Computed values

[TM] TiNbNi2Si4 (P4mm, #99): density of states N(E) averaged over approximately EF ± 0.4 eV = 0.652 states/eV per atom
[M08-HX] mercury(II) cyanamide (HgCN2) (P21/c, #14), substitutional Zn impurity at the Hg site, 12.5% Zn-doped: theoretical largest energy gap near the Fermi level = 5.541 eV, theoretical E_LUMO − E_HOMO = 5.541 eV
[HSE12] D022 NbAl3 (I4/mmm), Co substituting for Al (site 2 of 2), 1 in 27 (remark: doubtful): total magnetic moment per cell = 2.804 μ_B
[RS-DDH] orthorhombic lanthanum gallate (Pnma, #62), substitutional Cd impurity at the Ga site, 1-in-8 replacement: theoretical largest energy gap near the Fermi level = 4.343 eV, theoretical E_LUMO − E_HOMO = 0.691 eV, total magnetic moment per cell = 1 μ_B, highest spin moment of any atom = 0.196 μ_B [observed: undoped LaGaO3 (Pnma): band gap = 4.4 eV]
[r²SCAN] Li2AgBiCl6 (R3, #146), substitutional Ti impurity at the Bi site, 1-in-4 replacement: total magnetic moment per cell = 1 μ_B, highest spin moment of any atom = 0.890 μ_B
[LDA] GdGa2 (P6/mmm, #191): magnetic moment = 2.4 Bohr magnetons per atom
[HLE17] K3Ag3Sb2 (R-3m): theoretical largest energy gap near the Fermi level = 1.882 eV, theoretical E_LUMO − E_HOMO = 1.882 eV
[DD-PBE0] Ga3AlP2Sb2 (C2): theoretical largest energy gap near the Fermi level = 1.352 eV, theoretical E_LUMO − E_HOMO = 1.352 eV
[HSE06] Ge2Bi2Se5 (Cm, #8), (0 1 0) surface plane, 11.5 Å slab: theoretical direct gap Eg,dir = 1.475 eV
[r2SCAN+rVV10] Sc6AsS5 (C2/m, #12): density of states N(E) averaged over approximately EF ± 0.4 eV = 0.480 states/eV per atom
[PET-OMat-S (machine-learned potential)] Co5Ni7B4 (P1, #1): bulk modulus K = 237 GPa
[HSE12] NaAsS2 (C2/c, #15), (0 0 1) surface plane, 11.0 Å slab: theoretical direct gap Eg,dir = 2.204 eV [observed: bulk NaAsS2 (P21/c): band gap = 2.23 eV]